DFT results

optB86b-vdW gives filled skutterudite CeRu4Sb12 a ΔEf of -0.30 eV atom⁻¹. vdW-DF3-opt2 predicts that sodium metasilicate (Cmc2_1) has a ΔEf of -2.48 eV atom⁻¹. As measured, it has a formation enthalpy of -1554.9 kJ/mol (298 K). r2SCAN, corrected for spin-orbit coupling predicts that K2Te (Fm-3m) has a ΔEf of -1.22 eV atom⁻¹. vdW-DF-cx predicts that yellow-phase caesium lead iodide has a ΔEf of -1.05 eV atom⁻¹. When it is measured, the formation enthalpy is -538.9 kJ/mol (solution calorimetry in DMSO). HSE06+D3 gives L21 Fe2VSn a ΔEf of -0.01 eV atom⁻¹. DFT (LDA) predicts that potassium nonahydridorhenate(VII) (P-62m) has a ΔEf of -0.42 eV atom⁻¹. r2SCAN0 predicts that Gd2O3 (Ia-3) has a ΔEf of -3.73 eV atom⁻¹. When Gd2O3 (Ia-3) is measured, the formation enthalpy is -1820 kJ/mol. DFT-HSE06 gives Td-tungsten telluride a ΔEf of -0.16 eV atom⁻¹. Measurements on it find a formation enthalpy of -38 kJ/mol (single crystal, 298.15 K, fluorine combustion calorimetry). DFT (LDA) gives KBaB5O9 (P2_1/c) a ΔEf of -2.86 eV atom⁻¹. BEEF-vdW gives Cs2Sb (cesium antimonide) (Pnma) a ΔEf of -0.43 eV atom⁻¹. optB88-vdW predicts that ilmenite-type magnesium metasilicate has a ΔEf of -2.95 eV atom⁻¹. Measurements on it find a formation enthalpy of -1486.6 kJ/mol (ilmenite, 298.15 K). LAK predicts that bismuth oxyselenide (I4/mmm) has a ΔEf of -0.99 eV atom⁻¹. Measurements on it find a formation enthalpy of -437.7 kJ/mol (298 K, temperature dependence of measured decomposition pressure). PBE0 gives Rb2CuVS4 (rubidium copper vanadium sulfide) (Fddd) a ΔEf of -1.17 eV atom⁻¹. r2SCAN+D4 gives Bi12TiO20 (bismuth titanium oxide) (I23) a ΔEf of -1.54 eV atom⁻¹. DFT-r2SCAN gives Cd4As2I3 (Pa-3) a ΔEf of -0.47 eV atom⁻¹. r2SCAN+D3 gives La3Te4 (I-43d) a ΔEf of -1.88 eV atom⁻¹. DFT-r2SCAN gives cadmium tin phosphide chalcopyrite a ΔEf of -0.18 eV atom⁻¹. Experimentally, CdSnP2 (I-42d) has a formation enthalpy of -89.8 kJ/mol, or -0.233 eV/atom. revPBE predicts that B2 PdAl (Pm-3m) has a ΔEf of -0.85 eV atom⁻¹. In the lab, PdAl (phase not stated) shows a formation enthalpy of -180 kJ/mol. PBE+D3 predicts that platinum monosulfide (P4_2/mmc) has a ΔEf of -0.42 eV atom⁻¹. As measured, it has a formation enthalpy of -81.6 kJ/mol (cooperite). r2SCAN+D3 predicts that orthorhombic sulfate of potash has a ΔEf of -2.10 eV atom⁻¹. In the lab, it shows a formation enthalpy of -1437.8 kJ/mol, or -2.1288 eV/atom (arcanite, 298 K). PBE+D3 predicts that chromium(II) orthosilicate (Fddd) (remark: D3 may have made this false) has a ΔEf of -2.02 eV atom⁻¹. revPBE+D3 predicts that yttrium hexaboride (Pm-3m) has a ΔEf of -0.42 eV atom⁻¹. DFT-PBEsol predicts that smithsonite (zinc carbonate) has a ΔEf of -1.49 eV atom⁻¹. Experiment gives it a formation enthalpy of -194.2 kcal/mol (298 K). RPBE gives KSb (potassium antimonide) (P2_1/c) a ΔEf of -0.45 eV atom⁻¹. As measured, it has a formation enthalpy of -83 kJ/mol (298 K, thermochemical tables). BEEF-vdW gives corundum-type rhodium sesquioxide a ΔEf of -0.66 eV atom⁻¹. Experimentally, Rh2O3 (phase not stated) has a formation enthalpy of -383 kJ/mol (298 K). HSE06+D3 predicts that Bi2Hg3S2Cl8 (C2/m) has a ΔEf of -0.86 eV atom⁻¹. HSEsol predicts that Yb2Ti2O7 (Fd-3m) has a ΔEf of -3.45 eV atom⁻¹. DFT-r2SCAN gives LuNiC2 (Amm2) a ΔEf of -0.40 eV atom⁻¹. PET-MAD (a learned potential that was trained on r2SCAN), at its own relaxed structure and not DFT's predicts that WAl4 intermetallic (Cm) has a ΔEf of -0.16 eV atom⁻¹. DFT-r2SCAN gives bismuth orthosilicate (I-43d) a ΔEf of -2.18 eV atom⁻¹. RPBE gives fluorite europium difluoride a ΔEf of -3.65 eV atom⁻¹. Measurements on it find a formation enthalpy of -1188 kJ/mol. B3LYP predicts that lithium tungsten oxide (R-3) has a ΔEf of -2.52 eV atom⁻¹. When it is measured, the formation enthalpy is -1604 kJ/mol (trigonal).